Calculated properties

| Compound | Symmetry | Theory | Cell volume per atom [Å³/atom] | experiment |
|---|---|---|---|---|
| W4MnSi2 | P2_1/m | DFT-r2SCAN | 14.5 | - |
| (ClOF3)(ClF3) | P2_12_12_1 | r2SCAN+rVV10 | 14.4 | - |
| KCu2Cl4F | P-1 | r2SCAN+rVV10 | 20.5 | - |
| ZnH2 | I-42d | DFT-r2SCAN | 12.0 | - |
| spinel Zr3N4 | - | DFT-r2SCAN | 13.6 | Zr3N4 (I-43d): volume 10.94 Å³/atom (diffraction) |
| ZnAlN | Pm | DFT-r2SCAN | 12.2 | - |
| AgZrNSe | Pmn2_1 | DFT-r2SCAN | 18.8 | - |
| CaCrO2 | P4/mmm | r2SCAN+U | 12.1 | - |
| LiCa3OsO6 | R-3c | DFT-r2SCAN | 12.1 | volume 12.17 Å³/atom (290 K, diffraction) |
| Al12O17 | P6_3/mmc | DFT-HSE06 | 10.6 | - |
| HgGeBi2 | I-42d | r2SCAN+rVV10 | 34.4 | - |
| ZnNb2Te4 | F-43m | r2SCAN+rVV10 | 27.2 | - |
| Mn4OsIr2Ga | Pmm2 | DFT-r2SCAN | 13.8 | - |
| MnFeO2(OH) | Pbcn | r2SCAN+U+rVV10 | 9.7 | - |
| Mn2FeS3 | I4/mmm | DFT-r2SCAN | 16.7 | - |
| CuMgMnPtSe4 | P-3m1 | r2SCAN+rVV10 | 19.4 | - |
| MnFe5B3 | P-1 | DFT-r2SCAN | 9.3 | - |
| Ca4Lu2Mn3Al9 | C2 | DFT-r2SCAN | 20.4 | - |
| SnRuTeO7 | P21/c | r2SCAN+rVV10 | 11.2 | - |
| Fe2BeSi | I4/mmm | DFT-r2SCAN | 9.9 | - |
| Li3FeN2 | Ibam | DFT (LDA) | 8.3 | - |
| Ti7MnC8 | Fm-3m | DFT-r2SCAN | 10.0 | - |
| Nb2SiO7 | C2 | r2SCAN+rVV10 | 12.0 | - |
| KMnC4Sb | Immm | DFT-r2SCAN | 18.3 | - |
| ZnGaSnSb3 | I-4 | r2SCAN+rVV10 | 30.2 | - |
| Ca2Mn3O8 | C2/m | r2SCAN+U | 11.5 | volume 11.53 Å³/atom (diffraction) |
| Zn3MoO6 | P-42_1m | DFT-r2SCAN | 11.7 | - |
| ScTeI7 | P-1 | r2SCAN+rVV10 | 40.2 | - |
| Ba3MoOSe4 | P-1 | DFT-r2SCAN | 30.3 | - |
| Mg2SnGeP4 | I-4 | HSEsol | 23.0 | - |
| delta-AlO(OH) | Pmn2_1 | DFT-HSE06 | 7.0 | volume 7.05 Å³/atom (diffraction) |
| YNi4PSe4 | R-3m | r2SCAN+rVV10 | 18.6 | - |